When GeBi4Te7 (P-3m1) is calculated with rev-vdW-DF2, the mean atomic volume is 33.3 Å³ per atom.
When rock-salt ScBi (Fm3̄m) (+0.5% [111] uniaxial strain) is calculated with DFT (PBE), the DOS within ~0.2 eV of EF is 0.196 states/eV per atom, the average Fermi velocity is 6.434 10⁵ m/s, the strain energy Es is 0.125 meV atom⁻¹ and the longitudinal stress in uniaxial tension (+) or compression (−) is 0.283 GPa.
When Ba₂TiPbO₆ (Fm3̄m) is calculated with LAK, the effective mass of electrons is 0.35 m0.
We ran DFT (PBEsol) on MnPdNiGe (F4̄3m) and found that its DOS within ~0.2 eV of EF is 0.582 states/eV per atom, its average Fermi velocity is 4.726 10⁵ m/s, its spin polarization around the Fermi energy is -19.71 % and its max. atomic spin moment ms is 3.472 μ_B.
As measured, YSb (Fm-3m) has a volume of 29.28 Å³/atom (diffraction). We ran DFT (PBEsol) on rock-salt YSb (Fm3̄m) and found that its mean atomic volume is 28.6 Å³ per atom.
We ran DFT (PBEsol) on CoNiO₃ (R3̄) (under biaxial strain of -4.5% in the (0001) plane) and found that its out-of-plane strain ε⊥ for the (0001) orientation is 4.966 %.
When Al₃B₃N₅P (Amm2) is calculated with rev-vdW-DF2, the cell parameter a is 6.174 angstrom, the b lattice parameter is 2.730 angstrom, the c is 16.28 angstrom, the ρ is 2.595 g/cm^3 and the mean nearest-neighbour (NN) spacing is 1.609 angstrom.
We ran SevenNet-l3i5 (machine-learned potential) on Ga₄Sb₃Bi (P4̄m2) and found that its formation energy per atom is -0.09 eV per atom.